trigonal elemental selenium (P3₁21), under biaxial strain of -1% in the (0001) plane by r²SCAN+D3(BJ) → volume per atom 26.6 A^3/atom; vs experimental value: unstrained Se (P3221): volume = 27.10 Å³/atom (diffraction)
CaZrGe2O7 (C2) by DFT (r2SCAN) → volume per atom 13.4 A^3/atom
ordered Cd₀.₂₅Zn₀.₇₅Te (P4̄m2) by DFT (r2SCAN) → volume per atom 30.1 A^3/atom
Ga4AlN5 (Imm2) by DFT (r2SCAN) → volume per atom 11.2 A^3/atom
Pb₃Si₅Ge₈ (R3m) by PET-OMAD-S (machine-learned potential) → volume per atom 24.7 A^3/atom
ordered ZrW₀.₅Mo₁.₅N₃ (P312) by DFT-PBEsol → volume per atom 10.5 A^3/atom
ordered Ga₀.₆Al₀.₄As₀.₂Sb₀.₈ (Imm2), -0.75% axial strain in the [010] direction by DFT-PBEsol → volume per atom 27.4 A^3/atom
Y₂GeSi₂ (Immm) by HSE12s → volume per atom 20.6 A^3/atom
Al₃PAs₂ (P3m1), under 3 GPa pressure by DFT (LDA) → volume per atom 20.9 A^3/atom
Hf₃Se₄Te₂ (C2/m), under biaxial strain of -1.5% in the (100) plane by rVV10 → volume per atom 27.5 A^3/atom
K3NaC4N4 (Fmm2) by vdW-DF3-opt1 → volume per atom 19.8 A^3/atom
MnPd2O6 (P-31m) by r²SCAN+rVV10 → volume per atom 11.0 A^3/atom
Ag₃BiS₄ (I4̄2m) by PET-OMAD-S (machine-learned potential) → volume per atom 24.0 A^3/atom
PdPtSi2 (Pmc21) by hybrid DFT (HSE06) → volume per atom 14.8 A^3/atom
WC-type ZrSe by SevenNet-0 (machine-learned potential) → volume per atom 20.5 A^3/atom
BeHF (I2₁2₁2₁), under biaxial strain of -2% in the (100) plane by rVV10 → volume per atom 9.9 A^3/atom
TiZrAg (I4mm) by r²SCAN+SOC → volume per atom 19.1 A^3/atom
BaPdGe₃ (I4mm) by r²SCAN-L → volume per atom 22.2 A^3/atom
indium monophosphide (InP) (I4/m), under 2 GPa pressure by DFT-PBEsol → volume per atom 20.4 A^3/atom; vs experimental value: InP (F-43m) at ambient pressure: volume = 25.41 Å³/atom (diffraction)
SrPdH₆ (R3̄m) by MACE-MPA-0 (machine-learned potential) → volume per atom 10.4 A^3/atom
K₆B₂AsP₃ (P1) by DFT (r2SCAN) → volume per atom 29.5 A^3/atom
Zr₃Ti₃Ge₂As (P6̄2m), under biaxial strain of -1% in the (0001) plane by DFT (r2SCAN) → volume per atom 17.8 A^3/atom
Mn4Fe2AlPb (I4/mmm) by DFT (r2SCAN) (remark: doubtful) → volume per atom 15.1 A^3/atom
CuAl3As2Se2 (P-4m2) by DFT (LDA) → volume per atom 21.6 A^3/atom